Computed values

[DFT (r2SCAN)] Cu3SbSe4 (I-42m, No. 121): lattice constant a = 5.666 Å, lattice constant c = 11.29 Å, density = 5.757 g/cm³, mean distance to the nearest neighbour = 2.426 Å; vs lab value: a = 5.654 Å, density = 6 g/cm³ (298 K, pycnometric)
[hybrid DFT (HSE06)] chalcopyrite CuAlSe2, -0.5% uniaxial strain along [001]: lattice constant a = 5.642 Å, lattice constant c = 10.98 Å, density = 4.723 g/cm³, mean distance to the nearest neighbour = 2.410 Å, shortest distance from Cu to its first shell of neighbours = 2.445 Å, longest distance from Cu to its first shell of neighbours = 2.445 Å; vs lab value: unstrained CuAlSe2 (I-42d): a = 5.61 Å (298 K); unstrained CuAlSe2 (chalcopyrite, I-42d): density = 4.69 g/cm³ (298 K)
[r2SCAN+D3(BJ)] Mo3S3SeTe2 (Cm, No. 8): lattice constant a = 5.725 Å, lattice constant b = 9.896 Å, lattice constant c = 6.852 Å, density = 6.341 g/cm³, mean distance to the nearest neighbour = 2.484 Å, β of the conventional cell = 104.3 °
[DFT-PBEsol] Pu2SOF2 (P-4m2): lattice constant a = 4.103 Å, lattice constant c = 5.917 Å, density = 9.574 g/cm³, mean distance to the nearest neighbour = 2.498 Å
[DFT (r2SCAN)] D022 NbAl3 (I4/mmm), -1% biaxial strain in the (110) plane: lattice constant a = 3.820 Å, lattice constant c = 8.492 Å, density = 4.660 g/cm³, mean distance to the nearest neighbour = 2.684 Å, shortest distance from Al to its first shell of neighbours = 2.684 Å, longest distance from Al to its first shell of neighbours = 2.856 Å; vs lab value: unstrained NbAl3 (D0_22, I4/mmm): a = 3.842, c = 8.604 Å (polycrystal, about 0.6 at.% Ni dissolved, X-ray diffraction); unstrained NbAl3 (DO22, I4/mmm): density = 4.5 g/cm³ (approximate)
[r2SCAN+D3(BJ)] C6H5NO3 (P21/m, No. 11), at 1 GPa: lattice constant a = 6.679 Å, lattice constant b = 5.715 Å, lattice constant c = 7.692 Å, density = 1.705 g/cm³, mean distance to the nearest neighbour = 1.143 Å
[DFT (r2SCAN)] InPd6Te (P4/mmm, No. 123): lattice constant a = 4.017 Å, lattice constant c = 8.081 Å, density = 11.22 g/cm³, mean distance to the nearest neighbour = 2.836 Å, shortest distance from Pd to its first shell of neighbours = 2.834 Å, longest distance from Pd to its first shell of neighbours = 2.864 Å
[DFT (r2SCAN)] Ba4SSe3 (Cmmm, No. 65): lattice constant a = 9.320 Å, lattice constant b = 13.18 Å, lattice constant c = 4.659 Å, density = 4.748 g/cm³, mean distance to the nearest neighbour = 3.277 Å